According to DFT-LDA, Pb2 S1 Se1 [P3m1] has an atomic volume of 31.6 Å^3/atom. According to MACE-MPA-0 (machine-learned potential), NiAs-type PtBi [P63/mmc] has a formation energy per atom of -0.30 eV per atom. According to DFT (PBEsol), Ga1 In3 N4 [C2/m] has a unit-cell parameter a of 10.18 angstrom, a b-axis length of 4.583 angstrom, a cell parameter along the c axis of 9.078 angstrom, a mass density of 8.251 g cm⁻³, an average nearest-neighbor distance ⟨dNN⟩ of 2.193 angstrom and a β angle of the conventional unit cell of 116.6 °. At the DFT (PBEsol) level, trigonal Te [P3121] (-2.25% uniaxial strain along [11-20]) shows a calculated band gap of 0.00 eV. When unstrained Te (P3121) is measured, the band gap is 0.34 eV (crystalline Te). At the DFT (PBEsol) level, Au3 Zn1 [Pm-3m] shows an elastic constant C44 of 31.11 GPa, an isotropic Poisson ratio (VRH) of 0.434, a longitudinal sound speed in the polycrystalline material of 3.354 km s⁻¹, an aggregate shear-wave velocity VS of 1.147 km s⁻¹ and a θD from the mean sound velocity of 153.3 K. According to MACE-MPA-0 (machine-learned potential), cubic perovskite SrTiO3 (Pmmm initial structure) has a G_VRH of 108.3 GPa, a Young's modulus E in the Hill approximation of 269.0 GPa, an elastic constant C11 of 313.9 GPa, an elastic constant C12 of 103.9 GPa, an elastic constant C44 of 110.5 GPa and a ΔE (vs. Pm-3m phase) of 0.00 meV/atom. As measured, it has a shear modulus of 112.8 GPa (pulse-echo ultrasonics at ambient conditions), a Young's modulus of 267 GPa, a C11 of 316 GPa (cubic, single crystal, 298 K, adiabatic), a C12 of 102.5 GPa (cubic perovskite, single crystal, 295 K) and a C44 of 123.6 GPa (cubic, single crystal). At the HSE06@PBE level, O6 Si2 Sn1 [C222] (+1% [010] uniaxial strain) shows a calculated lowest direct bandgap of 5.135 eV. According to DFT (PBEsol), C1 Ge1 Sn1 Ta1 [Pmm2] (remark: doubtful: it includes the strain energy of another functional's geometry) has a formation energy per atom of 0.58 eV per atom. According to DFT (PBEsol), CaFeO2 [P4/mmm] (on the lattice of CaCuO2) has an elastic constant C13 of 48.95 GPa, an elastic constant C33 of 166.4 GPa, an elastic constant C44 of 56.97 GPa, a maximum atom-resolved spin moment of 2.728 μ_B, an isotropic Poisson ratio (VRH) of 0.224 and a longitudinal sound speed in the polycrystalline material of 6.982 km s⁻¹. According to DFT-LDA, Li1 O6 Sb1 Zr2 [C2/m] has an atomic volume of 15.2 Å^3/atom. According to DFT (PBE), Ba2 Nb1 O6 Ti1 [P4/mmm] has a density of states within about 0.2 eV of the Fermi energy of 0.214 states/eV per atom. According to DFT (PBEsol), Al1 Ga1 Lu2 O6 [Cm] has a mean first-shell distance at the Lu site of 2.152 angstrom. At the rSCAN level, NiTi austenite shows a density of states within about 0.2 eV of the Fermi energy of 1.246 states/eV per atom and a mean magnitude of the group velocity on the Fermi surface of 3.648 10⁵ m/s. According to DFT (PBE), Ge1 O4 Ti1 [P-421m] (remark: doubtful: it includes the strain energy of another functional's geometry) has a formation energy per atom of -2.28 eV per atom. According to revPBE, L12 TaIr3 [Pm-3m] has an elastic constant C44 of 247.7 GPa, an isotropic Poisson ratio (VRH) of 0.232, a longitudinal sound speed in the polycrystalline material of 5.340 km s⁻¹, an aggregate shear-wave velocity VS of 3.155 km s⁻¹ and a θD from the mean sound velocity of 419.9 K. At the r2SCAN meta-GGA level, In1 N6 Sc4 Y1 [Cm] shows a B0 of 197 GPa. At the DFT (PBEsol) level, Cu1 Na3 O3 [P42/mnm] (+1.5% biaxial (110) strain at constant perpendicular cell length) (remark: doubtful) shows a mh* (harmonic average over directions) of 8.359 mₑ. At the SevenNet-l3i5+D3(BJ) (machine-learned potential) level, Ge1 S1 Se1 [P3m1] (-2.4% biaxial (0001) strain at constant perpendicular cell length) shows an E_strained − E_unstrained of 12.26 meV/atom and an average of the two in-plane principal stresses (tension taken as positive) of -4.305 GPa. According to DFT (PBE), a 2D sheet of B1 N1 (uniaxial strain εxx = -1.2%, x ∥ shortest lattice vector) has an E_strained − E_unstrained of 3.497 meV/atom and a uniaxial stress (tension positive) of -3.402 N/m. At the DFT (PBE) level, rutile WO2 [P42/mnm] shows a mass density of 10.57 g cm⁻³, a unit-cell parameter a of 5.008 angstrom and a cell parameter along the c axis of 2.705 angstrom. When WO2 (δ, P21/c) is measured, the density is 10.82 g/cm³ (theoretical (X-ray) density). At the PET-OMat-S+D3(BJ) (machine-learned potential) level, Bi3 Se1 Te2 [P3m1] shows a G_VRH of 16.09 GPa, a Young's modulus E in the Hill approximation of 42.36 GPa, an elastic constant C11 of 65.04 GPa, an elastic constant C12 of 27.31 GPa, an elastic constant C13 of 29.63 GPa and an elastic constant C33 of 46.31 GPa. At the DFT (PBEsol) level, Hg1 S1 Se1 Zn1 [Pmm2] shows a formation energy per atom of -0.45 eV per atom. At the PET-OMAD-S (machine-learned potential) level, InGaP2 [Cm] (at 1 GPa) shows an atomic volume of 22.3 Å^3/atom. At the DFT-LDA level, alpha-Ti shows a density of states within about 0.2 eV of the Fermi energy of 1.057 states/eV per atom and a mean magnitude of the group velocity on the Fermi surface of 2.771 10⁵ m/s.